First-principles data

In3Ga2P2As3 in Imm2 (-2.4% biaxial strain in the (010) plane) was studied in r2SCAN, where its mean atomic volume equals 24.2 Å^3/atom. orthorhombic Hf2TiVO8 in Pmm2 (+0.8% uniaxial strain parallel to [010]) was studied in PET-OMat-S (machine-learned potential), where its mean atomic volume equals 13.0 Å^3/atom. Within PET-OMat-S (machine-learned potential), orthorhombic Ba4NiAgO8 in Cmmm is found to have a mean atomic volume of 16.2 Å^3/atom. tetragonal CsLi2Br3 in P-4m2 was studied in LDA, where its mean atomic volume equals 27.0 Å^3/atom. Within r2SCAN, tetragonal AgSn5Sb4 in I4/mmm is found to have a mean atomic volume of 28.0 Å^3/atom. orthorhombic Ca4N2Se in Cmcm (P = 20 GPa) was studied in HSE06, where its mean atomic volume equals 16.3 Å^3/atom. Within PBEsol, cubic Ni2CuSn in Fm-3m (-0.75% uniaxial strain parallel to [001]) is found to have a mean atomic volume of 12.8 Å^3/atom. Experiment gives unstrained Ni2CuSn (Fm-3m) a volume of 13.05 Å³/atom (diffraction). rhombohedral Lu2YAlO6 in R-3 was studied in SevenNet-0 (machine-learned potential), where its mean atomic volume equals 12.6 Å^3/atom. Within SCAN+rVV10, orthorhombic CsRbSrH4 in Cmcm is found to have a mean atomic volume of 24.6 Å^3/atom. Within PBEsol, rhombohedral Ca8InN4 in R-3m is found to have a mean atomic volume of 25.3 Å^3/atom. Within PET-OMat-S+D3(BJ) (machine-learned potential), orthorhombic Mg2SbP3 in Cmc21 is found to have a mean atomic volume of 24.5 Å^3/atom. Within LDA, rhombohedral hexaiododisilane in R-3 is found to have a mean atomic volume of 36.6 Å^3/atom. As measured, it has a volume of 40.90 Å³/atom (173 K, diffraction). Within r2SCAN, monoclinic K4Pt2Te3Se in Cm is found to have a mean atomic volume of 31.4 Å^3/atom. monoclinic Sn5Si3Ge2 in Cm was studied in HSE06, where its mean atomic volume equals 27.6 Å^3/atom. Within EAM (force field), L12-ordered AgCu3 is found to have a mean atomic volume of 13.5 Å^3/atom. Within MACE-MPA-0 (machine-learned potential), K2Li4SbAs in Pmm2 (+0.75% biaxial strain in the (001) plane) is found to have a mean atomic volume of 26.0 Å^3/atom. Within HSE06+D3(BJ), C2N2S2Se in Pnma is found to have a mean atomic volume of 19.1 Å^3/atom. In experiments on it, the volume is 20.37 Å³/atom (diffraction). cubic Ca2HfMoO6 in Fm-3m was studied in LDA, where its mean atomic volume equals 12.4 Å^3/atom. Within r2SCAN, tetragonal Ti2Zr2O in P4/mmm ((110) biaxial strain, ε = +0.8%) is found to have a mean atomic volume of 16.9 Å^3/atom. Within r2SCAN+D3(BJ)-ATM, hexagonal V4ZnC2As in P-6m2 (-0.75% uniaxial strain parallel to [11-20]) is found to have a mean atomic volume of 11.7 Å^3/atom. Within BEEF-vdW, L12 Fe3Pt (parallel spin configuration) is found to have a mean atomic volume of 13.2 Å^3/atom. In experiments on Fe3Pt (Pm-3m), the volume is 14.49 Å³/atom (diffraction). Within SOGGA, monoclinic Sr3Cd2P4 in C2/m is found to have a mean atomic volume of 23.7 Å^3/atom. tetragonal RbCdCl2Br in P4/mmm (+2% uniaxial strain parallel to [001]) was studied in PBEsol, where its mean atomic volume equals 29.4 Å^3/atom. tetragonal KYNb2O6 in I-42m was studied in PBEsol, where its mean atomic volume equals 12.3 Å^3/atom.